DFT results

Hf1 O8 Si1 Zr2 (I-42m), at 10 gigapascals; PBEsol (remark: without LO-TO splitting); highest optical phonon frequency at Γ: 862 cm^-1
Ge1 Mg3 O1 (Pm-3m); PBEsol (remark: without LO-TO splitting); highest optical phonon frequency at Γ: 420 cm^-1
Ge2 S2 Sn1 Te1 (P3m1); PET-OMAD-S (machine-learned potential) (remark: without LO-TO splitting); highest optical phonon frequency at Γ: 235 cm^-1
VFeSb (P63/mmc); PET-OMat-S (machine-learned potential) (remark: without LO-TO splitting); highest optical phonon frequency at Γ: 246 cm^-1
intermetallic TiAgZnSn (P4mm); PBEsol (remark: without LO-TO splitting); highest optical phonon frequency at Γ: 233 cm^-1
Pt2Te (platinum telluride) (P6_3/mmc), uniaxial [1-100] strain of +4.5%, laterally clamped; CHGNet 0.3.0 (machine-learned potential) (remark: without LO-TO splitting); highest optical phonon frequency at Γ: 133 cm^-1
intermetallic Mg4ZnCd3Hg4 (P-43m); PBEsol (remark: without LO-TO splitting); highest optical phonon frequency at Γ: 212 cm^-1
Ba2 Cl2 S1 (P-3m1); HSE06+D3 (remark: without LO-TO splitting); highest optical phonon frequency at Γ: 196 cm^-1
LiCa4Al3N6 (lithium calcium aluminum nitride) (Im-3m); SevenNet-0 (machine-learned potential) (remark: without LO-TO splitting); highest optical phonon frequency at Γ: 957 cm^-1
As1 Sc2 Te1 (P6_3/mmc), biaxial ε_∥ = -3%, (0001) plane; HSE06 (remark: without LO-TO splitting); highest optical phonon frequency at Γ: 282 cm^-1
LuCo4Ga (F-43m); HSE06 (remark: without LO-TO splitting); highest optical phonon frequency at Γ: 324 cm^-1
PdSn4 (Ccce); r2SCAN (remark: without LO-TO splitting); highest optical phonon frequency at Γ: 157 cm^-1
Ca3Zn2Ga (P4/mmm), -1% biaxial strain in the (100) plane; PET-OMAD-S (machine-learned potential) (remark: without LO-TO splitting); highest optical phonon frequency at Γ: 182 cm^-1
Be5 Mg1 S2 Te4 (P3m1), uniaxial [0001] strain of +3%, laterally clamped; HSE06 (remark: without LO-TO splitting); highest optical phonon frequency at Γ: 587 cm^-1
Zr2Zn3Ge (zirconium zinc germanide) (Pmm2); MACE-MPA-0 (machine-learned potential) (remark: without LO-TO splitting); highest optical phonon frequency at Γ: 271 cm^-1
Ta2Au3 (P4/nmm); r2SCAN (remark: without LO-TO splitting); highest optical phonon frequency at Γ: 162 cm^-1
intermetallic Co2AuCu (P4/mmm); r2SCAN (remark: without LO-TO splitting); highest optical phonon frequency at Γ: 237 cm^-1
In3GaTe2Se2 (R3m), +2.25% shear strain between [1-100] and [11-20]; rVV10 (remark: without LO-TO splitting); highest optical phonon frequency at Γ: 223 cm^-1
Fr2BaSrF6 (francium barium strontium fluoride) (Fm-3m), biaxial ε_∥ = -1%, (111) plane; PET-MAD-S 1.6 (machine-learned potential) (remark: without LO-TO splitting); highest optical phonon frequency at Γ: 420 cm^-1
magnesium monosulfide (P4_2/mnm); LDA (remark: without LO-TO splitting); highest optical phonon frequency at Γ: 377 cm^-1; vs observed: MgS (Fm-3m): highest zone-centre phonon = 240 cm⁻¹ (infrared spectroscopy)
intermetallic Ti5Ni3 (P4/mmm); HSE06 (remark: without LO-TO splitting); highest optical phonon frequency at Γ: 319 cm^-1
YTaAs (I4/mmm), +0.75% biaxial strain in the (001) plane; r2SCAN (remark: without LO-TO splitting); highest optical phonon frequency at Γ: 216 cm^-1
Ge1 Ir1 Pt1 Si1 (Pmn2_1); PET-OMat-S (machine-learned potential) (remark: without LO-TO splitting); highest optical phonon frequency at Γ: 381 cm^-1
La2CoGaSb (lanthanum cobalt gallium antimonide) (P4/mmm); PBEsol (remark: without LO-TO splitting); highest optical phonon frequency at Γ: 365 cm^-1
Hg1 Mg1 Se1 Te1 (Cm); PET-MAD-S 1.6 (machine-learned potential) (remark: without LO-TO splitting); highest optical phonon frequency at Γ: 282 cm^-1
intermetallic W3NbRh2 (Fmm2); PET-MAD-S 1.6 (machine-learned potential) (remark: without LO-TO splitting); highest optical phonon frequency at Γ: 335 cm^-1
intermetallic Ru2Al3 (I4/mmm); r2SCAN (remark: without LO-TO splitting); highest optical phonon frequency at Γ: 417 cm^-1
InNbO4 (Cmcm); PBEsol (remark: without LO-TO splitting); highest optical phonon frequency at Γ: 890 cm^-1; vs observed: InNbO4 (P2/c): highest zone-centre phonon = 817 cm⁻¹ (powder, Raman spectroscopy)
intermetallic Ta3NbW2Ru2 (Pmm2); PET-OMat-S (machine-learned potential) (remark: without LO-TO splitting); highest optical phonon frequency at Γ: 238 cm^-1
Sr2AgGa3 (P-6m2); PBEsol (remark: without LO-TO splitting); highest optical phonon frequency at Γ: 200 cm^-1
ZrCd2 (Fddd); HSE06 (remark: without LO-TO splitting); highest optical phonon frequency at Γ: 157 cm^-1
intermetallic Hf4Au4InGa3 (P-43m), at 4 gigapascals; HSE06 (remark: without LO-TO splitting); highest optical phonon frequency at Γ: 204 cm^-1